Computed values

PET-MAD-S 1.6 (machine-learned potential) predicts that orthorhombic hafnium niobium tungsten nitride (HfNb$_{2}$WN$_{4}$) (space group Pmm2, #25) (remark: without LO-TO splitting) has a highest Γ-point phonon frequency of 666 cm⁻¹.

DFT-r2SCAN gives tetragonal ordered In$_{0.25}$Ga$_{0.75}$Sb (space group I$\bar{4}$2m, #121) (I$\bar{4}$2m ordered phase) a mass density of 5.545 g/cm3, a nearest-neighbor distance averaged over all atoms of 2.682 angstrom, a lattice constant a of 6.245 angstrom and a unit cell dimension c of 24.91 angstrom.

WC predicts that monoclinic ordered Rb$_{0.5}$Na$_{0.5}$BiF$_{4}$ (space group P2/m, #10) has an E$_{form}$ of -2.7 eV/atom.

SevenNet-l3i5 (machine-learned potential) gives rhombohedral ordered Sn$_{0.2}$Si$_{0.3}$Ge$_{0.5}$ (space group R3m, #160) (-4.5% strain applied along the [1$\bar{1}$00] axis) a ΔE vs. the undeformed cell of 11.68 meV atom⁻¹ and a uniaxial stress (tension positive) of -3.260 GPa.

DFT-r2SCAN gives orthorhombic titanium vanadium silicide (Ti$_{3}$VSi$_{4}$) (space group Pmmm, #47) an electronic DOS in a window of about ±0.2 eV centered on the Fermi energy of 0.560 states/eV per atom.

DFT-PBE gives hcp Fe (space group P6$_{3}$/mmc, #194) an electronic DOS in a window of about ±0.2 eV centered on the Fermi energy of 1.260 states/eV per atom, a mean magnitude of the group velocity on the Fermi surface of 3.600 10⁵ m/s, a G$_{VRH}$ of 188.1 GPa, a VRH-averaged elastic modulus E of 464.4 GPa, a single-crystal elastic constant C11 of 544.9 GPa and a single-crystal elastic constant C12 of 173.3 GPa. In the lab, Fe (Im-3m) shows a Young's modulus of 210 GPa (welded). In the lab, Fe (α bcc, Im-3m) shows a shear modulus of 82 GPa.

r2SCAN+rVV10 predicts that orthorhombic ordered In$_{0.75}$Ga$_{0.25}$Te$_{0.75}$Se$_{0.25}$ (space group Immm, #71) has a calculated band gap of 0.0 eV.

DFT-r2SCAN predicts that O3-MoLiO$_{2}$ has an electronic DOS in a window of about ±0.2 eV centered on the Fermi energy of 0.240 states/eV per atom and a mean magnitude of the group velocity on the Fermi surface of 6.967 10⁵ m/s.

DFT (LDA) predicts that rhombohedral SnSi$_{6}$C$_{7}$ (space group R3m, #160) has a hole eff. mass (directional harmonic avg.) of 0.593 m0.

DFT-PBE gives cubic zinc gallium silicide (Zn$_{2}$GaSi) (space group Fm$\bar{3}$m, #225) (at a pressure of 4 GPa) a calculated band gap of 0.0 eV.

GFN1-xTB (tight binding) predicts that rhombohedral ordered Ga$_{0.75}$Al$_{0.25}$P (space group R3m, #160) (applied [1$\bar{1}$00]–[11$\bar{2}$0] shear of +6.75%) has a ΔE vs. the undeformed cell of 13.41 meV atom⁻¹ and a shear stress τ of 2.865 GPa.

DFT-PBE gives cubic intermetallic Ag$_{3}$Sn (space group Pm$\bar{3}$m, #221) (with the lattice vectors of Pt$_{3}$Sn) an electronic DOS in a window of about ±0.2 eV centered on the Fermi energy of 0.269 states/eV per atom and a mean magnitude of the group velocity on the Fermi surface of 12.21 10⁵ m/s.

DFT (LDA) predicts that tetragonal CdBaPF (space group P4/nmm, #129) has a V/N of 21 Å^3/atom.

DFT-PBEsol predicts that MoNbAl6 (space group C2/m) (remark: doubtful: it includes the strain energy of another functional's geometry) has an E$_{form}$ of -0.3 eV/atom.

PBEsol+U predicts that orthorhombic barium lead hafnium oxide (BaPbHf$_{2}$O$_{6}$) (space group Pmm2, #25) has a conduction-band effective mass of 0.92 m0.

DFT-PBE gives CuNi4GaSe8 (space group F-43m) (+0.75% biaxial strain in the (110) plane) an electronic DOS in a window of about ±0.4 eV centered on the Fermi energy of 0.588 states/eV per atom.

DFT-PBEsol gives rhombohedral titanium oxide (Ti$_{2}$O$_{3}$) (space group R3m, #160) a V/N of 11 Å^3/atom. When Ti2O3 (R-3c) is measured, the volume is 10.44 Å³/atom (diffraction).

DFT-PBE predicts that orthorhombic ordered NiGe$_{0.5}$Si$_{0.5}$ (space group Pmn2$_{1}$, #31) (+1% strain applied along the [100] axis) has a lattice constant a of 3.425 angstrom, a b lattice parameter of 5.310 angstrom, a unit cell dimension c of 5.721 angstrom, a mass density of 6.961 g/cm3, a nearest-neighbor distance averaged over all atoms of 2.323 angstrom and a minimum distance from Ge to its nearest neighbors of 2.366 angstrom.

DFT-PBEsol predicts that trigonal MgGeAs$_{2}$ (space group P3m1, #156) has an electronic DOS in a window of about ±0.2 eV centered on the Fermi energy of 0.285 states/eV per atom and a mean magnitude of the group velocity on the Fermi surface of 2.860 10⁵ m/s.

PBE+D3 gives cubic aluminum nitride (AlN) (space group Fm$\bar{3}$m, #225) (+2% strain applied along the [111] axis) a lowest optical phonon frequency at Γ (imaginary shown as negative) of 437.0 cm⁻¹.

DFT-r2SCAN gives tetragonal ordered InP$_{0.5}$Sb$_{0.5}$ (space group P$\bar{4}$m2, #115) a single-crystal elastic constant C44 of 33.23 GPa, a VRH Poisson's ratio of 0.286, a Vickers hardness (empirical model) of 4.016 GPa, a longitudinal sound speed in the polycrystalline material of 4.113 km/s, a S-wave velocity of the polycrystalline material of 2.251 km/s and a Debye temperature Θ$_{D}$ from the average sound velocity of 239.8 K.

DFT-PBE predicts that monoclinic hafnium niobium carbide (HfNb$_{5}$C$_{5}$) (space group Cm, #8) has an electronic DOS in a window of about ±0.4 eV centered on the Fermi energy of 0.288 states/eV per atom.

BLYP gives Cd4SSe2Te (space group Cm) a V/N of 32 Å^3/atom.

DFT-PBEsol gives rhombohedral SnPbSeTe (space group R3m, #160) (at a pressure of 3 GPa) a change in cell volume of -5.248 %.